First-principles data

We ran LDA on BaLaRu2O6 [P4/mmm] and found that its net magnetization is 0.00 μB per atom.
We ran PBEsol on tetragonal MnMgSi [#129] and found that its net magnetization is 0.56 μB per atom.
We ran r2SCAN-L on cubic CuCo$_{4}$Ti [#216] (remark: doubtful) and found that its net magnetization is 0.78 μB per atom.
We ran OFR2 on rhombohedral MoNbHfS$_{6}$ [#146] (remark: not the ground state) and found that its net magnetization is 0.22 μB per atom.
When rhombohedral VGaMn$_{3}$Se$_{8}$ [#160] is calculated with rMS-RPBEl (remark: doubtful), the net magnetization is 0.54 μB per atom.
When orthorhombic VNiO$_{4}$ [#74] ((001) in-plane biaxial strain of +2.4%) is calculated with r2SCAN, the net magnetization is 0.17 μB per atom.
We ran PBEsol on tetragonal IrCo$_{3}$Fe$_{2}$Ti$_{6}$ [#107] (-4.5% (110) biaxial strain, out-of-plane dimension fixed) and found that its net magnetization is 0.14 μB per atom.
We ran r2SCAN on tetragonal VNaCsF$_{2}$Br$_{4}$ [#119] and found that its net magnetization is 0.11 μB per atom.
When monoclinic Cu$_{5}$Co [#10] (cell parameters taken from AlCu$_{5}$) is calculated with optB88-vdW+SOC, the net magnetization is 0.20 μB per atom.
When rhombohedral Cu$_{2}$MnTeO$_{6}$ [#146] is calculated with PBEsol+SOC, the net magnetization is 0.30 μB per atom.
Experiment gives unstrained Pt3V (Pm-3m) a saturation moment per atom of 0.025 μB (4.2 K, high-field magnetization to 150 kOe). When Cu3Au-type Pt$_{3}$V ((001) in-plane biaxial strain of +1%) is calculated with PBEsol, the net magnetization is 0.31 μB per atom.
When tetragonal PtCo$_{8}$ [#139] is calculated with r2SCAN, the net magnetization is 1.67 μB per atom.